Computed values

When Sr₂RuBO₆ (Fm-3m, No. 225) is calculated with r²SCAN (remark: not the ground state), the V/N is 10 Å3/atom.

We ran PBEsol on SrCaSn (F-43m, No. 216) (remark: doubtful) and found that its reciprocal of the direction-averaged inverse hole effective mass is 0.463 m0.

When ordered Zr₀.₂₅Ti₀.₇₅CoSi (I4mm, No. 107) is calculated with PBEsol, the formation enthalpy is -0.8 eV per atom.

We ran r²SCAN on K₃HCl₂ (P-3m1, No. 164) (in the unit cell of Rb₃HCl₂) and found that its static dielectric constant is 10.

When SiO₂ (C222₁, No. 20) (+3% axial strain in the [001] direction) is calculated with BKS (force field), the V/N is 15 Å3/atom. Measurements on unstrained SiO2 (C2221) find a volume of 15.08 Å³/atom (diffraction).

We ran r²SCAN on Ti₂Co (I4/mmm, No. 139) and found that its average DOS within approximately ±0.2 eV of the Fermi level is 0.772 states/eV per atom, its mean Fermi speed is 3.359 10⁵ m/s, its spin polarization around the Fermi energy is 2.81 % and its maximum site-projected spin moment is 1.258 μ_B.

We ran HISS on ordered Hf₀.₅Zr₁.₅Pd (P4mm, No. 99) and found that its average DOS within approximately ±0.2 eV of the Fermi level is 0.519 states/eV per atom.

When MgLuCu₂ (Fm-3m, No. 225) is calculated with HISS, the V/N is 18 Å3/atom.

When CdHgZn₄Te₆ (P3m1, No. 156) is calculated with HSE06 (remark: without LO-TO splitting), the maximum zone-center phonon frequency (no LO-TO splitting) is 193 1/cm.

When HfPt2Se6 (R-3) is calculated with r²SCAN+D3(BJ) (remark: without LO-TO splitting), the maximum zone-center phonon frequency (no LO-TO splitting) is 233 1/cm.

When C (Fd-3m) (+1.5% biaxial strain in the (110) plane) is calculated with LDA, the V/N is 6 Å3/atom. As measured, unstrained C (Fd-3m) has a volume of 5.67 Å³/atom (303 K, diffraction).

When CaRh₃InGe (P-6m2, No. 187) is calculated with AM05, the formation enthalpy is -0.4 eV per atom.